Computed values

compound & space group & system & lab value & theory & remark & result \\
\hline
Li₃CrS₄ & P4̄3m, No. 215 & - & - & PBEsol & - & formation energy -0.9 eV/atom \\
ZrSSe & P6̄m2, No. 187 & - & - & PBE & doubtful & density of states within about 0.2 eV of the Fermi level 0.234 states/eV per atom \\
B₅AlN₆ & R3, No. 146 & - & - & HSEsol & - & calculated smallest direct gap 6.909 eV \\
CdSnPBi & R3m, No. 160 & lattice fixed to that of CdSnPSb & - & r2SCAN & - & calculated band gap 0.2 eV \\
Pb₃HfSn₂O₉ & Cmmm, No. 65 & - & - & PBE & doubtful: it includes the strain energy of another functional's geometry & formation energy -1.7 eV/atom \\
WMoS₃Se & R3m, No. 160 & (0001) in-plane biaxial strain of +1.5% & - & GFN1-xTB (tight binding) & - & hole mass (harmonic mean over directions) 1.202 m_e \\
ferroelectric orthorhombic ZrO₂ & - & -1.6% uniaxial strain parallel to [001] & unstrained ZrO2 (Pca21): volume = 11.28 Å³/atom (diffraction) & rigid-ion Morse (force field) & - & volume 11 Å³/atom \\
GaSb & - & - & longitudinal speed of sound = 4.26 km/s (298 K), Debye temperature = 265 K & r2SCAN & - & longitudinal speed of sound in a polycrystal 4.254 km/s; elastic Debye temperature 270.1 K \\
PtGe & P2₁3, No. 198 & - & - & PET-OMat-S (machine-learned potential) & without LO-TO splitting & highest zone-center phonon 171 cm-1 \\
CrGeTe₃ & - & atomically thin sheet & - & PBEsol & - & largest spin moment on one atom 2.992 μB \\
YScAlN₃ & Imm2, No. 44 & - & - & SevenNet-0 (machine-learned potential) & - & volume 12 Å³/atom \\
K₄LiInF₈ & C2/m, No. 12 & - & - & PBE+D4 & doubtful & hole mass (harmonic mean over directions) 5.939 m_e \\
NaBaCeSbO6 & F-43m & - & - & PBE0 & - & calculated smallest direct gap 4.774 eV \\
Cd2BiAsSe6 & P31m & - & - & LDA & doubtful: it includes the strain energy of another functional's geometry & formation energy -0.1 eV/atom \\
Sn2GeSi & P-4m2 & -1.5% biaxial strain in the (001) plane & - & PBEsol & doubtful: the k-mesh, or the interpolation on it, may be too coarse; without LO-TO splitting & highest zone-center phonon 334 cm-1 \\
MgCd₂HgTe₄ & Cm, No. 8 & - & - & PBEsol & - & electron effective mass 0.07 m_e \\